Compound	Symmetry	Case	Theory	Remark	Result	lab value
RbKAuSb	P21/m	on the lattice of RbKAuAs	r²SCAN	-	calculated Eg (direct) 1.228 eV	-
Al8NP7	P-4m2	-	GGA-PBEsol	-	calculated Eg (direct) 0.832 eV	-
AlSiTe3	C2/m	+1.5% biaxial strain in the (001) plane	GW (G0W0@HSE06)	-	calculated Eg (direct) 2.036 eV	-
Cu3N (tricopper nitride)	Pm-3m	-	GGA-PBEsol	doubtful: the gap is so narrow that the bands may be crossed or inverted	calculated Eg (direct) 0.610 eV	Cu3N (Pm-3m): smallest direct gap = 1.9 eV (direct Tauc gap, N-rich film sputtered in N2+Ar at 5.0 Pa, surface oxidised, transmission)
NaRbBi2Se4	C2	-	HSE	-	calculated Eg (direct) 1.945 eV	-
HgMg3STe3	Amm2	-	HSEsol	-	calculated Eg (direct) 1.272 eV	-
Mg4SiGeO8	P3m1	-	GGA-PBEsol	-	calculated Eg (direct) 3.907 eV	-
Sc2O2S (scandium oxysulphide)	P-3m1	(0001)-plane biaxial strain: -1.5%	WC	-	calculated Eg (direct) 2.799 eV	-
SnBi4Se7	P-3m1	on the lattice of SnBi4S7	r2SCAN+rVV10	-	calculated Eg (direct) 0.246 eV	-
B4NAs2Sb	I-42m	at 0.5 GPa	N12-SX	-	calculated Eg (direct) 2.189 eV	-
GeHfO3	R3m	-	B3PW91	-	calculated Eg (direct) 5.225 eV	-
In2Al3As2Sb3	Imm2	-	HSE	-	calculated Eg (direct) 1.218 eV; orientationally averaged effective hole mass (harmonic average) 0.175 mₑ	-
ordered CdS0.75Se0.25	P-4m2	-	DD-RSH-CAM	-	calculated Eg (direct) 2.400 eV	-
Pb3SnSTe3	R3m	-	r²SCAN	-	calculated Eg (direct) 0.814 eV	-
BiSeO	I4/mmm	external pressure of 6 GPa	r²SCAN	-	calculated Eg (direct) 0.896 eV	-
Ca2Si (dicalcium silicide)	Fm-3m	+1.5% [001] uniaxial strain	WC	-	calculated Eg (direct) 0.751 eV	unstrained Ca2Si (Pnma): band gap = 0.9 eV (298 K)
CsNa2CuO2	I4/mmm	-	HSE	-	calculated Eg (direct) 3.834 eV	-
LuAgSSe	R-3m	(11-20)-plane biaxial strain: -1.5%	HSE	-	calculated Eg (direct) 2.412 eV	-
CaHSCl	P6_3mc	lattice parameters set to SrHSCl values	DD-r2SCANH	-	calculated Eg (direct) 6.996 eV	-
NaYIn2Br6	R3	sheared by +3.6% between the [0001] and [11-20] axes	HISS	-	calculated Eg (direct) 4.560 eV; total energy per atom referenced to zero strain 0.899 meV atom⁻¹; shearing stress 0.225 GPa	-
SrPdPt2O6	Cmmm	(100)-plane biaxial strain: +1.5%	HSE	-	calculated Eg (direct) 1.448 eV; total energy per atom referenced to zero strain 5.948 meV atom⁻¹; average of the two in-plane principal stresses (tension taken as positive) 5.169 GPa	-
ordered In0.5Ga1.5O3	R-3	lattice parameters set to InAl3O6 values	HSE	-	calculated Eg (direct) 4.894 eV	In0.5Ga1.5O3 (alloy, monoclinic beta-Ga2O3 type (dominant), C2/m): band gap = 4.55 eV (film)
TlHfS2Cl	P2_1/m	uniaxially strained by +3% along [010], zero transverse strain	LDA	-	calculated Eg (direct) 1.341 eV	-
Cs3SeO4H	P-43m	on the lattice of Cs3SO4H	AM05	-	calculated Eg (direct) 2.012 eV	-
Pb6CdSe7	I4/mmm	(110)-plane biaxial strain: +1%	HSE	-	calculated Eg (direct) 1.016 eV; total energy per atom referenced to zero strain 1.998 meV atom⁻¹; average of the two in-plane principal stresses (tension taken as positive) 1.073 GPa	-
BaZnO2 (barium zinc oxide)	P3_121	-3% [1-100] uniaxial strain	HSE	-	calculated Eg (direct) 3.932 eV; total energy per atom referenced to zero strain 4.512 meV atom⁻¹; uniaxial stress (tension positive) -2.851 GPa	-
BaHSI	P6_3mc	-	HSE	-	calculated Eg (direct) 5.028 eV; Voigt–Reuss–Hill shear modulus 6.61 GPa; modulus of elasticity (Hill average) 17.62 GPa; C11 28.65 GPa; C12 17.99 GPa; C13 10.86 GPa	-
CaIn2Te4	Cccm	-	HSE03+SOC	-	calculated Eg (direct) 1.578 eV	-
Cd6S5Se	C2/m	-	HSE	-	calculated Eg (direct) 0.946 eV	-
ordered Hf0.75Zr0.25Se2	P-3m1	external pressure of 4 GPa	HSE	-	calculated Eg (direct) 1.526 eV	-
BaF2	P-62m	-	optB88-vdW	-	calculated Eg (direct) 6.438 eV	BaF2 (fluorite, Fm-3m): smallest direct gap = 11.0 eV (single crystal, Γ15-Γ1 interband transition, above exciton peak, reflection spectra)
Na4HClBr2	P2/m	-	r2SCAN+D4	-	calculated Eg (direct) 4.498 eV	-